| Formula | Space group | Functional | Result | measured |
|---|---|---|---|---|
| Cr$_{2}$SiO$_{4}$ | #70 | r2SCAN+rVV10 | theoretical band gap 2.4 eV | - |
| H$_{4}$POBr | #8 | HSE06 | theoretical least direct gap 4.58 eV | - |
| CaTe | #63 | PBE | volume 35 Å³/atom | CaTe (Fm-3m): volume = 31.93 Å³/atom (diffraction) |
| RbCaSb | #194 | r2SCAN+rVV10 | formation energy -0.9 eV/atom | - |
| LuRhIn | #62 | r2SCAN | theoretical band gap 0.0 eV | - |
| Ca4InBr2Cl | I4/mmm | r2SCAN+rVV10 | density 3.41 g/cm³; cohesive energy 3.40 eV/atom; states at Fermi level 0.122 per eV per atom | - |
| Ag3AuTe2 | P2_1 | r2SCAN+rVV10 | bulk modulus 40 GPa | Ag3AuTe2 (cubic petzite, I4132): bulk modulus = 52 GPa (powder, high-pressure XRD) |
| CoPt$_{2}$ScO$_{6}$ | #74 | r2SCAN+U | theoretical least direct gap 0.32 eV | - |
| CaAuF$_{7}$ | #2 | r2SCAN | volume 13 Å³/atom | - |
| HfAuAl | #216 | r2SCAN with spin-orbit coupling | band gap with spin-orbit coupling in r2SCAN 0.73 eV | - |
| alpha-ZrNCl | #59 | r2SCAN+rVV10 | magnetic moment 0.0 μB/atom | - |
| K$_{2}$CoMnS$_{4}$ | #13 | r2SCAN | volume 24 Å³/atom | - |